CuGeMg (P4/nmm, #129) by PBEsol => electrical resistivity at 300 K 8.5 μΩ·cm
ILa2Ru2 (P63/mmc, #194) by PBEsol, from the Fermi surface => average unscreened plasma frequency 2.25 eV
YZn2In (Fm-3m) by r2SCAN => bulk modulus 70 GPa
GeInO6Sb (P312, #149) by a calculation of effective masses (r2SCAN on HSE06's structure, without spin-orbit coupling) => hole effective mass in the lightest direction 1.65 m_0, effective hole mass mh* along the direction of largest mass 17.39 m_0, splitting between the top two valence bands at the VBM 0.54 eV, smallest r2SCAN-calculated vertical energy difference between the electron band and the next band near the CB edge 4.45 eV, smallest separation ΔE_min to the next band for near-edge hole states 0.02 eV
ClHSi (Pnma, #62) by r2SCAN+rVV10 => density 1.83 g/cc, cohesive energy per atom 3.39 eV/atom
Al4AuPd (R-3m, #166) by r2SCAN => lowest principal plasma energy 7.88 eV, solar absorptance of a flat surface 21 %, LSPR quality factor −ε′/ε″ (λ = 633 nm) 4.90, power reflection coefficient at 633 nm 90 %, visible light transmittance of a film 10 nm thick 70 %
LiIrPtAl (F-43m) by r2SCAN => r2SCAN square-wire resistivity ρ (w = 8 nm, T = 300 K) 11.8 μΩ·cm
BiISe (P21/m, #11) by r2SCAN => electronic contribution to the dielectric constant 8.68
GeP4Sr4 (P-43n, #218) by HSE06 => calculated minimum direct band gap 1.74 eV
CdF6Pb2 (Immm, #71) by r2SCAN => volume 15.8 A^3/atom
BO6Sc3 (P63/m, #176), temperature: 300 by Boltzmann equation in PET-MAD, on a structure that the potential relaxed and DFT didn't => average κL at 300 K (MLIP, BTE) 6.63 W/mK, lattice contribution to the thermal conductivity at 300 K, maximum over all directions (Boltzmann transport, machine-learnt potential) 11.02 W/mK, lattice thermal conductivity along the least conductive direction at 300 K (BTE, machine-learned potential) 4.44 W/mK, max/min LTC anisotropy at 300 K (MLIP-BTE) 2.48, mean lattice contribution to the thermal conductivity at 300 K with all elements monoisotopic (Boltzmann equation, machine-learnt potential) 6.71 W/mK, mean relative phonon linewidth at 300 K (BTE, machine-learning potential) 1.5 %
AlC2Mo2Ti MAX phase by PBEsol with the coupling to phonons => electronic heat capacity coefficient γel 10.04 mJ/(mol K²)
Cs2SiTe4Zn (P2/c, #13) by HSE06 => calculated bandgap 2.10 eV
AlBr3Cl4Te (R3, #146) by r2SCAN+D4 => E_f -1.06 eV/atom
Ba2Br3CaI3 (P-62m, #189) by r2SCAN+rVV10 => volume 34.2 A^3/atom
Cu4Se4Ti (P-43m, #215) by HSE06 => calculated minimum direct band gap 2.28 eV; vs lab value: smallest direct gap = 1.35 eV (cubic, Cu-disordered, powder, UV-Vis spectrophotometry)
CuO2Sc (R-3m, #166) by HSE06 => electronic contribution to the dielectric constant 4.82, lowest optical phonon frequency at Γ -88 cm⁻¹, max. Gamma-point phonon frequency (incl. LO/TO splitting) 634 cm⁻¹
AgBiHgI6 (C2, #5) by r2SCAN with spin-orbit coupling => valley splitting energy at the top of the valence band with the r2SCAN meta-GGA 0.000 meV
BiIO (R-3m, #166) by r2SCAN+rVV10 => volume 25.4 A^3/atom; vs lab value: BiIO (P4/nmm): volume = 24.16 Å³/atom (diffraction)
Cl2Na5S4V (Amm2, #38) by r2SCAN+rVV10 => volume 23.9 A^3/atom
GeF3 (P-1) by r2SCAN => bulk modulus 24 GPa
C54 TiGe2 (Fddd) by r2SCAN => calculated bandgap 0.00 eV; vs lab value: band gap = 0 eV (metallic, no gap)
Ti4AlGeC2 (P-6m2) by r2SCAN => lowest principal value of ρe-ph at 300 K from the r2SCAN functional 15.44 μΩ·cm, resistivity anisotropy ρ_max/ρ_min (r2SCAN) 1.87, phonon-limited resistivity at 77 K from the Ziman formula (r2SCAN) 1.67 μΩ·cm, phonon-limited TCR at 300 K 0.43 % per K, τ_Drude (300 K, r2SCAN) 19.3 fs, unscreened plasma frequency ωp from the r²SCAN functional 3.73 eV
F6SbY (Pm, #6) by r2SCAN => static dielectric constant 29.0
Ba3Sr2Ge3 (I4cm) by r2SCAN => net magnetization 0.00 μB/atom
clinopyroxene O3SiZn (C2/c, #15) by Boltzmann equation in r2SCAN => fraction of the phonon thermal conductivity carried by interband tunneling at 300 K (r2SCAN BTE) 17 %, average κL at 300 K (BTE, r2SCAN) 3.42 W/mK
ThAs (Fm-3m) by r2SCAN => lowest principal value of ρe-ph at 300 K from the r2SCAN functional 17.45 μΩ·cm
Ga3PtSr (Cmcm, #63) by r2SCAN => r2SCAN square-wire resistivity ρ (w = 8 nm, T = 300 K) 42.3 μΩ·cm
GaIY (P-3m1, #164) by r2SCAN+rVV10, from the Fermi surface => average unscreened plasma frequency 1.25 eV
LuS2Tl (R-3m, #166) by r2SCAN => conduction-band density of states effective mass 1.76 m_0, lightest principal electron mass 0.65 m_0, m*e along the heaviest axis 0.91 m_0, CB to CB+1 separation ΔE at the CBM k-point 0.63 eV, DOS effective mass md* for holes 0.44 m_0, hole effective mass in the lightest direction 0.19 m_0
As2STe2 (P21/c, #14) by r2SCAN+rVV10 (remark: without LO-TO splitting) => highest optical phonon frequency at Γ 362 cm⁻¹
In2ICl (R-3m) by r2SCAN+rVV10, averaged at 300 K => average hole effective mass 0.30 m_0